Computed values

Within DFT (PBE), TiVO$_4$ (No. 44) is found to have a calculated energy band gap of 0.0 eV.

2H-WTe$_2$ (No. 194) was studied in DFT-LDA, where its calculated energy band gap equals 0.8 eV. When WTe2 (1T') is measured, the band gap is 0.06 eV (monolayer, film, epitaxial, approximate, spin-orbit gap, STS and ARPES).

Within DFT (r2SCAN), AlSc$_3$O$_6$ (No. 8) is found to have a calculated energy band gap of 4.2 eV.

Co$_3$Pd$_2$Si$_{10}$ (No. 12) was studied in DFT (PBEsol), where its calculated energy band gap equals 0.0 eV.

MgZnO$_2$ (No. 115) (pressurized to 4 GPa) was studied in HSE06@PBE, where its calculated energy band gap equals 3.9 eV. Experiment gives Mg0.5Zn0.5O (alloy) a band gap of 4.5 eV (film).

Within revPBE, Ga7AlP8 (P3m1) (-1% biaxial strain in the (0001) plane) is found to have a calculated energy band gap of 1.4 eV.

Within DFT-LDA, MnGeO4 (Cmmm) (remark: not the ground state) is found to have a calculated energy band gap of 0.0 eV.

Within HSE06@PBE, In2PAs (P-4m2) is found to have a calculated energy band gap of 0.8 eV.

tetragonal BaTiO$_3$ was studied in hybrid DFT (HSE06), where its calculated energy band gap equals 3.2 eV. Experimentally, it has a band gap of 3.22 eV (perovskite).

InAlN$_2$ (No. 156) (biaxially strained by -1% in the (0001) plane) was studied in GW (G₀W₀@PBE), where its calculated energy band gap equals 1.7 eV. Experimentally, Al0.5In0.5N (alloy, wurtzite, P63mc) has an optical gap of 2.56 eV (film, sputtered on sapphire, degenerate n-type 10^20-10^21 cm-3, Burstein-Moss shifted).

Within PBE0@PBE, Sn$_3$GeO$_8$ (No. 12) (-1.6% [010] uniaxial strain) is found to have a calculated energy band gap of 3.6 eV.

Hf2Zr3C5 (R-3m) (+1% biaxial strain in the (10-10) plane, other dimensions held) was studied in DFT (PBE), where its calculated energy band gap equals 0.0 eV.

Within hybrid DFT (HSE06), Sc$_2$GaN$_3$ (No. 164) (biaxially strained by -2.25% in the (0001) plane) is found to have a calculated energy band gap of 1.8 eV.

Within hybrid DFT (HSE06), BaCaMg$_4$Sb$_4$ (No. 10) is found to have a calculated energy band gap of 1.3 eV.

Within DFT (PBE), LiSr$_3$TaO$_6$ (No. 167) is found to have a calculated energy band gap of 3.9 eV.

wurtzite CdSe was studied in PBEsol0, where its calculated energy band gap equals 1.7 eV. In the lab, it shows a band gap of 1.73 eV (wurtzite).

Within DFT (r2SCAN), AlWCP (No. 156) is found to have a calculated energy band gap of 0.0 eV.

Ag$_2$CO$_3$ (No. 12) was studied in PBE+D3 (remark: doubtful: it relaxed to a cell whose proportions differ from the given one's by over 8%), where its calculated energy band gap equals 0.3 eV. Measurements on Ag2CO3 (monoclinic, P21/m) find a band gap of 2.5 eV.

CdZnIn$_4$O$_8$ (No. 216) (biaxially strained by +1% in the (110) plane) was studied in DFT (PBEsol), where its calculated energy band gap equals 1.0 eV.

SnSi$_{11}$ (No. 25) was studied in PBE0@PBE, where its calculated energy band gap equals 1.4 eV.

KInSe2 (I-42d) (+1% biaxial strain in the (001) plane) was studied in r2SCAN+D4, where its calculated energy band gap equals 1.8 eV. Experiment gives KInSe2 (C2/c) a band gap of 2.71 eV (film, UV/visible spectroscopy).

Within DFT (PBE), Li$_3$SbTe$_4$ (No. 38) is found to have a calculated energy band gap of 0.0 eV.

CuAu-ordered Ga$_2$AsP was studied in GW (G₀W₀@PBE), where its calculated energy band gap equals 1.3 eV. As measured, Ga2AsP (alloy, F-43m) has a band gap of 2.0 eV (300 K).

Within GW (G₀W₀@PBE), GeSiO4 (Cmmm) (at 4 GPa) is found to have a calculated energy band gap of 5.3 eV.